First-principles data

compound & space group & system & method & remark & mean atomic volume [Å³/atom] & experimental value \\
\hline
cubic PrVO$_3$ & Pm$\bar{3}$m, No. 221 & - & PBEsol+U & doubtful: the cell isn't fully relaxed & 11.1 & volume 11.77 Å³/atom (diffraction) \\
rhombohedral HfSi$_4$C$_5$ & R3m, No. 160 & - & PET-OMat-S (machine-learned potential) & - & 11.6 & - \\
tetragonal LiAlCl$_4$ & P$\bar{4}$m2, No. 115 & - & PET-OMat-S+D3(BJ) (machine-learned potential) & - & 19.5 & LiAlCl4 (P21/c): volume 24.63 Å³/atom (diffraction) \\
monoclinic Al$_4$S$_3$Se$_3$ & P2/m, No. 10 & - & PBE+D3(BJ) & - & 19.8 & - \\
trigonal HfZr$_3$Se$_8$ & P$\bar{3}$m1, No. 164 & biaxially strained by +1.6% in the (0001) plane & GFN1-xTB (tight binding) & doubtful: it relaxed to a cell whose proportions differ from the given one's by over 8% & 25.2 & - \\
monoclinic Si$_8$C$_7$Ge & Pm, No. 6 & +2.4% axial strain in the [001] direction & PBE & - & 11.8 & - \\
monoclinic ZnSnO$_3$ & C2/m, No. 12 & +1% axial strain in the [010] direction & PET-OMat-S (machine-learned potential) & - & 12.8 & - \\
trigonal Fe$_2$SeTe & P$\bar{3}$m1, No. 164 & - & PBE & - & 17.5 & - \\
monoclinic NiFe & C2/m, No. 12 & -3% axial strain in the [010] direction & PBE & - & 11.2 & unstrained NiFe (P4/mmm): volume 11.49 Å³/atom (diffraction) \\
Mo4SSeTe6 & P3m1 & -0.8% biaxial strain in the (0001) plane & r2SCAN+rVV10 & - & 23.7 & - \\
tetragonal CdZnO$_2$ & P$\bar{4}$m2, No. 115 & - & LDA & - & 13.4 & - \\
monoclinic Ta$_2$Nb$_3$TiC$_6$ & Pm, No. 6 & - & r2SCAN & - & 11.0 & - \\